Relaxed structures from a DFT study of Gd on Bi's site in Bi2Se3 (R-3m)

They can include metastable forms and reference structures, such as a clean host or a free molecule. Learned potentials proposed many of the starting structures, and made any amorphous part.

A periodic cell (Bi19GdSe30), relaxed in r2SCAN+rVV10:
50
Lattice="-10.3616 3.5894 0 -4.1447 -4.7858 -9.76 -6.217 -5.9823 9.76" pbc="T T T"
Bi -12.435 -2.396 -7.827
Bi -8.295 -2.392 -7.831
Se -14.507 -3.582 -6.273
Se -10.361 -3.574 -6.274
Se -6.222 -3.575 -6.277
Se -12.443 0 -6.27
Se -16.589 -4.793 -3.494
Se -12.444 -4.792 -3.481
Se -8.294 -4.786 -3.472
Se -14.513 -1.207 -3.494
Se -10.358 -1.216 -3.469
Se -6.224 -1.204 -3.477
Bi -4.143 -2.382 -1.951
Bi -18.665 -5.975 -1.926
Bi -14.521 -5.997 -1.94
Bi -10.366 -5.981 -1.917
Bi -6.228 -5.99 -1.95
Bi -12.437 -2.403 -1.937
Bi -8.301 -2.386 -1.916
Bi -10.356 1.213 -1.929
Se -16.584 -7.181 -0.008
Se -12.441 -7.184 -0.008
Se -8.293 -7.184 -0.004
Se -10.366 -3.586 0.001
Se -6.17 -3.619 0.048
Se -14.517 -3.534 0.043
Se -12.49 -0.027 0.041
Se -8.295 0.005 -0.008
Se -4.149 0.003 -0.009
Gd -14.503 -1.199 1.822
Bi -10.366 -8.378 1.936
Bi -12.431 -4.777 1.948
Bi -8.282 -4.803 1.948
Bi -10.357 -1.216 1.945
Bi -6.203 -1.197 1.934
Bi -2.08 -1.199 1.935
Bi -16.586 -4.777 1.951
Se -6.203 -5.976 3.444
Se -12.44 -2.384 3.439
Se -4.137 -2.395 3.426
Se -14.505 -5.972 3.493
Se -10.367 -5.983 3.495
Se -8.273 -2.391 3.493
Se -8.293 -7.191 6.271
Se -14.532 -3.603 6.271
Se -10.373 -3.583 6.277
Se -6.225 -3.589 6.277
Bi -12.449 -4.783 7.842
Bi -8.297 -4.778 7.834
Se -6.212 -5.978 9.745

A periodic cell (Bi19GdSe30, charge +2), relaxed in r2SCAN+rVV10:
50
Lattice="-10.3616 3.5894 0 -4.1447 -4.7858 -9.76 -6.217 -5.9823 9.76" pbc="T T T"
Bi -8.266 -2.485 -7.834
Bi -12.386 -2.311 -7.77
Se -10.342 -3.569 -6.251
Se -6.182 -3.571 -6.253
Se -12.4 0.082 -6.255
Se -14.45 -3.525 -6.228
Se -16.605 -4.811 -3.52
Se -12.439 -4.811 -3.505
Se -8.32 -4.777 -3.514
Se -14.494 -1.214 -3.544
Se -10.375 -1.186 -3.513
Se -6.224 -1.172 -3.495
Bi -14.526 -5.971 -1.964
Bi -6.251 -6.011 -1.997
Bi -12.479 -2.389 -2.042
Bi -8.329 -2.392 -2.004
Bi -4.127 -2.352 -2.019
Bi -18.653 -5.963 -1.875
Bi -10.364 -6.009 -1.935
Bi -10.383 1.211 -1.906
Se -10.366 -10.732 -0.005
Se -12.436 -7.156 -0.002
Se -16.564 -7.149 0.039
Se -8.26 -7.15 0.01
Se -6.252 -3.558 -0.045
Se -14.521 -3.527 -0.041
Se -4.093 -0.071 0
Se -12.413 -0.019 0.006
Se -10.301 -3.617 0.122
Se -8.422 -0.031 0.132
Gd -14.536 -1.005 1.513
Bi -10.353 -8.348 1.931
Bi -12.585 -4.87 1.924
Bi -16.507 -4.83 1.918
Bi -8.464 -4.693 1.863
Bi -10.235 -1.04 1.938
Bi -6.153 -1.183 1.966
Bi -2.037 -1.168 1.96
Se -4.115 -2.411 3.399
Se -14.53 -6.122 3.479
Se -10.432 -5.916 3.469
Se -8.283 -2.353 3.48
Se -13.341 -2.555 3.589
Se -15.743 -2.527 3.618
Se -8.235 -7.138 6.215
Se -10.431 -3.592 6.259
Se -6.21 -3.604 6.268
Se -14.474 -3.675 6.477
Bi -8.263 -4.783 7.821
Bi -12.351 -4.795 7.883

A periodic cell (Bi37GdSe57), relaxed in r2SCAN+rVV10:
95
Lattice="-4.1447 9.5717 -9.76 -14.5063 3.5894 0 -4.1447 11.9646 9.76" pbc="T T T"
Se -4.144 9.568 -9.752
Bi -16.582 11.959 -7.813
Bi -12.436 11.961 -7.814
Bi -8.292 11.968 -7.816
Se -4.148 7.178 -6.259
Se -14.509 10.769 -6.255
Se -10.361 10.768 -6.259
Se -6.22 10.764 -6.26
Se -12.443 14.346 -6.252
Se -16.585 14.351 -6.256
Se -8.289 14.356 -6.247
Se -10.357 5.983 -3.476
Se -6.214 5.987 -3.47
Se -16.577 9.576 -3.47
Se -12.43 9.572 -3.47
Se -8.282 9.568 -3.471
Se -4.144 9.571 -3.477
Se -10.345 13.147 -3.465
Se -14.508 13.157 -3.465
Se -6.21 13.156 -3.472
Se -16.579 16.742 -3.467
Se -12.454 16.734 -3.463
Se -8.288 16.748 -3.481
Bi -12.432 4.785 -1.927
Bi -8.291 4.783 -1.913
Bi -4.142 4.777 -1.919
Bi -14.499 8.37 -1.912
Bi -10.361 8.373 -1.912
Bi -6.219 8.374 -1.925
Bi -16.569 11.961 -1.928
Bi -12.428 11.956 -1.899
Bi -8.295 11.97 -1.921
Bi -18.647 15.562 -1.928
Bi -14.491 15.559 -1.912
Bi -10.355 15.556 -1.908
Bi -6.215 15.562 -1.917
Bi -16.574 19.149 -1.912
Bi -12.436 19.147 -1.921
Bi -8.29 19.143 -1.929
Se -10.361 3.588 0.012
Se -6.217 3.583 0.01
Se -2.071 3.584 0.009
Se -12.432 7.177 0.013
Se -8.291 7.176 0.018
Se -14.505 10.768 0.015
Se -10.363 10.768 0.012
Se -12.424 14.357 0.014
Se -8.292 14.36 0.006
Se -18.65 17.948 0.013
Se -14.499 17.949 0.013
Se -10.362 17.945 0.008
Se -20.722 21.535 0.009
Se -16.577 21.534 0.01
Se -12.432 21.535 0.009
Se -4.147 7.235 0.064
Se -6.168 10.737 0.064
Se -16.631 14.325 0.065
Gd -4.148 9.568 1.834
Bi -14.512 5.976 1.946
Bi -10.357 13.155 1.949
Bi -12.441 16.743 1.944
Bi -8.295 16.748 1.942
Bi -18.654 20.339 1.949
Bi -14.507 20.336 1.945
Bi -10.367 20.335 1.942
Bi -10.368 5.975 1.95
Bi -6.225 5.99 1.967
Bi -16.575 9.579 1.965
Bi -12.433 9.566 1.951
Bi -8.282 9.557 1.969
Bi -14.509 13.147 1.966
Bi -6.203 13.158 1.962
Bi -16.591 16.749 1.963
Se -18.65 15.537 3.45
Se -14.502 8.364 3.506
Se -10.371 8.367 3.509
Se -6.205 8.379 3.455
Se -16.592 11.972 3.451
Se -12.422 11.96 3.507
Se -8.285 11.965 3.513
Se -14.507 15.552 3.511
Se -10.362 15.553 3.502
Se -6.222 15.564 3.503
Se -12.434 19.141 3.502
Se -16.576 19.154 3.506
Se -14.498 10.764 6.287
Se -10.361 10.768 6.282
Se -6.215 10.767 6.278
Se -16.577 14.356 6.276
Se -12.431 14.358 6.283
Se -8.287 14.378 6.293
Se -18.648 17.953 6.286
Bi -14.506 13.161 7.834
Bi -10.364 13.163 7.847
Bi -6.207 13.161 7.845

A periodic cell (Bi19GdSe30), relaxed in HSE06:
50
Lattice="-10.3616 3.5894 0 -4.1447 -4.7858 -9.76 -6.217 -5.9823 9.76" pbc="T T T"
Bi -12.436 -2.398 -7.846
Bi -8.288 -2.386 -7.848
Se -14.506 -3.58 -6.32
Se -10.359 -3.571 -6.332
Se -6.218 -3.576 -6.331
Se -12.444 -0.003 -6.324
Se -16.588 -4.789 -3.441
Se -12.449 -4.787 -3.432
Se -8.299 -4.788 -3.416
Se -14.515 -1.211 -3.447
Se -10.359 -1.218 -3.419
Se -6.221 -1.203 -3.429
Bi -18.669 -5.975 -1.909
Bi -14.522 -6.002 -1.926
Bi -10.373 -5.983 -1.901
Bi -6.229 -5.983 -1.931
Bi -12.442 -2.4 -1.918
Bi -8.303 -2.383 -1.904
Bi -4.149 -2.385 -1.932
Bi -10.356 1.219 -1.916
Se -16.584 -7.184 -0.011
Se -12.439 -7.186 -0.011
Se -8.293 -7.183 -0.005
Se -10.367 -3.586 -0.003
Se -6.174 -3.618 0.049
Se -14.517 -3.536 0.044
Se -12.486 -0.025 0.041
Se -8.294 0.005 -0.012
Se -4.15 0.004 -0.009
Gd -14.502 -1.196 1.801
Bi -10.365 -8.378 1.919
Bi -16.583 -4.781 1.935
Bi -12.428 -4.779 1.933
Bi -8.275 -4.804 1.933
Bi -10.357 -1.218 1.931
Bi -6.196 -1.203 1.918
Bi -2.079 -1.204 1.921
Se -14.503 -5.966 3.448
Se -10.363 -5.985 3.443
Se -6.213 -5.988 3.404
Se -12.426 -2.394 3.396
Se -8.268 -2.39 3.439
Se -4.134 -2.377 3.39
Se -8.305 -7.192 6.324
Se -14.535 -3.606 6.318
Se -10.371 -3.584 6.326
Se -6.228 -3.591 6.326
Bi -12.452 -4.781 7.86
Bi -8.297 -4.774 7.854
Se -6.213 -5.977 9.743

A periodic cell (Bi19GdSe30, charge +2), relaxed in HSE06:
50
Lattice="-10.3616 3.5894 0 -4.1447 -4.7858 -9.76 -6.217 -5.9823 9.76" pbc="T T T"
Bi -8.264 -2.486 -7.851
Bi -12.383 -2.311 -7.786
Se -10.341 -3.562 -6.294
Se -6.177 -3.568 -6.298
Se -14.442 -3.511 -6.258
Se -12.398 0.075 -6.293
Se -16.607 -4.802 -3.478
Se -12.443 -4.806 -3.469
Se -8.321 -4.771 -3.476
Se -14.489 -1.218 -3.508
Se -10.374 -1.188 -3.476
Se -6.222 -1.169 -3.458
Bi -14.532 -5.966 -1.958
Bi -6.255 -6.008 -1.978
Bi -12.486 -2.381 -2.031
Bi -8.327 -2.394 -1.996
Bi -4.132 -2.352 -1.995
Bi -18.657 -5.956 -1.859
Bi -10.364 -6.011 -1.924
Bi -10.381 1.218 -1.899
Se -10.367 -10.726 -0.013
Se -12.432 -7.153 -0.004
Se -16.566 -7.144 0.033
Se -8.258 -7.149 0.005
Se -6.247 -3.558 -0.04
Se -14.524 -3.533 -0.04
Se -4.092 -0.071 -0.004
Se -12.416 -0.016 0.008
Se -10.297 -3.616 0.124
Se -8.43 -0.032 0.131
Gd -14.536 -1.025 1.513
Bi -8.487 -4.678 1.84
Bi -10.347 -8.349 1.911
Bi -12.59 -4.882 1.911
Bi -16.501 -4.844 1.903
Bi -6.139 -1.184 1.949
Bi -2.043 -1.171 1.945
Bi -10.213 -1.019 1.923
Se -14.53 -6.125 3.44
Se -10.437 -5.917 3.427
Se -4.114 -2.405 3.366
Se -8.27 -2.343 3.437
Se -15.73 -2.564 3.606
Se -13.354 -2.591 3.579
Se -8.247 -7.143 6.261
Se -10.434 -3.601 6.311
Se -6.217 -3.603 6.309
Se -14.476 -3.66 6.489
Bi -8.256 -4.791 7.84
Bi -12.357 -4.786 7.886

A periodic cell (Bi19GdSe30), relaxed in DD-RSH-CAM:
50
Lattice="-10.3616 3.5894 0 -4.1447 -4.7858 -9.76 -6.217 -5.9823 9.76" pbc="T T T"
Bi -12.436 -2.398 -7.84
Bi -8.288 -2.386 -7.843
Se -14.505 -3.579 -6.302
Se -10.358 -3.57 -6.316
Se -6.218 -3.576 -6.315
Se -12.444 -0.002 -6.308
Se -16.589 -4.79 -3.458
Se -14.516 -1.212 -3.464
Se -12.449 -4.787 -3.449
Se -8.299 -4.789 -3.43
Se -10.361 -1.219 -3.435
Se -6.221 -1.202 -3.444
Bi -18.669 -5.976 -1.915
Bi -14.522 -6.003 -1.933
Bi -10.373 -5.983 -1.907
Bi -6.229 -5.984 -1.937
Bi -12.443 -2.4 -1.924
Bi -8.302 -2.382 -1.91
Bi -4.149 -2.386 -1.938
Bi -10.356 1.219 -1.922
Se -16.584 -7.183 -0.01
Se -12.439 -7.185 -0.011
Se -8.293 -7.183 -0.005
Se -10.367 -3.586 -0.003
Se -6.176 -3.616 0.048
Se -14.517 -3.538 0.042
Se -12.484 -0.023 0.039
Se -8.295 0.005 -0.012
Se -4.15 0.004 -0.009
Gd -14.502 -1.196 1.811
Bi -10.365 -8.377 1.924
Bi -16.582 -4.782 1.941
Bi -12.428 -4.78 1.938
Bi -8.276 -4.804 1.939
Bi -10.356 -1.216 1.937
Bi -6.197 -1.202 1.923
Bi -2.077 -1.204 1.926
Se -6.214 -5.989 3.421
Se -12.424 -2.394 3.411
Se -4.134 -2.374 3.405
Se -14.503 -5.966 3.466
Se -10.364 -5.984 3.46
Se -8.268 -2.389 3.456
Se -8.305 -7.193 6.307
Se -14.535 -3.606 6.301
Se -10.37 -3.587 6.309
Se -6.229 -3.592 6.31
Bi -8.297 -4.775 7.848
Bi -12.452 -4.781 7.854
Se -6.213 -5.978 9.744

A periodic cell (Bi19GdSe30, charge +2), relaxed in DD-RSH-CAM:
50
Lattice="-10.3616 3.5894 0 -4.1447 -4.7858 -9.76 -6.217 -5.9823 9.76" pbc="T T T"
Bi -8.263 -2.483 -7.845
Bi -12.385 -2.314 -7.78
Se -10.341 -3.561 -6.278
Se -6.176 -3.567 -6.282
Se -12.398 0.077 -6.278
Se -14.443 -3.516 -6.242
Se -16.609 -4.804 -3.493
Se -12.445 -4.807 -3.487
Se -8.322 -4.771 -3.49
Se -14.489 -1.219 -3.524
Se -10.376 -1.188 -3.493
Se -6.222 -1.168 -3.475
Bi -14.532 -5.968 -1.964
Bi -6.254 -6.007 -1.985
Bi -12.484 -2.384 -2.037
Bi -8.328 -2.392 -2.001
Bi -4.132 -2.352 -2.006
Bi -18.657 -5.958 -1.863
Bi -10.365 -6.01 -1.929
Bi -10.381 1.217 -1.902
Se -10.367 -10.727 -0.012
Se -12.433 -7.152 -0.005
Se -16.566 -7.146 0.035
Se -8.259 -7.149 0.005
Se -6.252 -3.554 -0.045
Se -14.523 -3.533 -0.041
Se -4.09 -0.072 -0.002
Se -12.412 -0.015 0.005
Se -10.296 -3.616 0.124
Se -8.429 -0.033 0.133
Gd -14.539 -1.02 1.515
Bi -8.476 -4.683 1.848
Bi -10.347 -8.349 1.917
Bi -12.586 -4.877 1.916
Bi -16.502 -4.841 1.91
Bi -10.222 -1.028 1.93
Bi -6.143 -1.181 1.955
Bi -2.04 -1.17 1.952
Se -10.433 -5.916 3.441
Se -4.114 -2.405 3.38
Se -14.529 -6.122 3.455
Se -8.272 -2.345 3.452
Se -15.732 -2.558 3.621
Se -13.355 -2.585 3.591
Se -8.243 -7.142 6.243
Se -10.436 -3.603 6.296
Se -6.216 -3.605 6.294
Se -14.473 -3.665 6.482
Bi -8.258 -4.79 7.832
Bi -12.357 -4.79 7.887
